Calculated properties

Boltzmann equation in r2SCAN run on CsNaHfTe3 [C2/c, no. 15] finished: fractional contribution of intermode tunnelling to κph at T = 300 K from the phonon Boltzmann equation in r2SCAN = 22.00 %, max/min LTC anisotropy at 300 K (DFT-r2SCAN + BTE) = 2.34, minimum principal component of κph(300 K) from the BTE at the r²SCAN level = 0.28 W m⁻¹ K⁻¹, mean phonon Γ/ω at 300 K (r2SCAN BTE) = 5.00 %, average κL at 300 K (BTE, r2SCAN) = 0.42 W m⁻¹ K⁻¹, r²SCAN κl,avg at T = 300 K and grain size d = 20 nm = 0.33 W m⁻¹ K⁻¹
r2SCAN meta-GGA run on Pt2Se3 [R-3m], (0001) surface finished: workfunction = 5.13 eV
Meep, on r2SCAN run on Co3Se8 [R-3, no. 148] finished: wire-grid polarizer extinction ratio at 193 nm = 16.8 dB, transmittance of the wire-grid polariser at a wavelength of 193 nm = 26 %
r2SCAN meta-GGA run on CaCu10Zn2(110) [Fmmm, no. 69] finished: surface energy γ = 1.43 J/m²
r2SCAN meta-GGA run on Fe3Co7 [C2/m], (510) surface finished: workfunction = 4.85 eV
r2SCAN+rVV10 run on CsHgBr3 [P3_121, no. 152] finished: enthalpy of formation = -1.19 eV atom⁻¹
r2SCAN meta-GGA run on Sc6RhTe2 [P-62m, no. 189] finished: atomic volume = 22.0 Å3/atom; vs expt.: volume 22.00 Å³/atom (diffraction)
r2SCAN, intrinsic part, bands filled at 300 K run on ZrTi2Ni [Cmcm, no. 63] finished: unconventional spin Hall conductivity (r²SCAN, spin polarisation along the spin flow) = 31 ħ/e S/cm, spin-Hall conductivity (SHC) at the r²SCAN level = -28 ħ/e S/cm
HSE06 hybrid DFT run on Mg2Sn2AsP3 [C2] finished: computed direct band gap = 1.92 eV
r2SCAN+rVV10 run on orthorhombic Y2TiO5 finished: shear modulus = 72 GPa, elastic modulus (E) = 187 GPa
r2SCAN+rVV10 run on AlGe2Bi [I-42d, no. 122] finished: D_calc = 5.74 g/cc, E_compound − E_competing phases = 131 meV atom⁻¹, cohesive energy of the solid = 3.47 eV atom⁻¹, electronic density of states at the Fermi level N(EF) = 0.03 per eV per atom
r2SCAN+rVV10 run on In3S4 [P-43m] finished: optical transmission window width above the lowest-energy plasmon = 0.49 eV, photon-energy span of the hyperbolic band = 0.00 eV, chroma in the L*a*b* color space = 15, L* value = 40, CIE a* = -1, b* value = -15
r2SCAN meta-GGA run on TiFeAs [P-62m, no. 189] finished: magnetic moment = 0.00 Bohr magnetons per atom
r2SCAN meta-GGA run on CrIr3(0001) [P-6m2, no. 187] finished: surface energy γ = 2.00 J/m²
r2SCAN meta-GGA run on CaIn2N2 [R-3m, no. 166] finished: atomic volume = 16.3 Å3/atom
r2SCAN meta-GGA run on NdB6 [Pm-3m, no. 221] finished: D_calc = 4.94 g/cc, E_compound − E_competing phases = -96 meV atom⁻¹, electronic density of states at the Fermi level N(EF) = 0.10 per eV per atom; vs expt.: density 4.93 g/cm³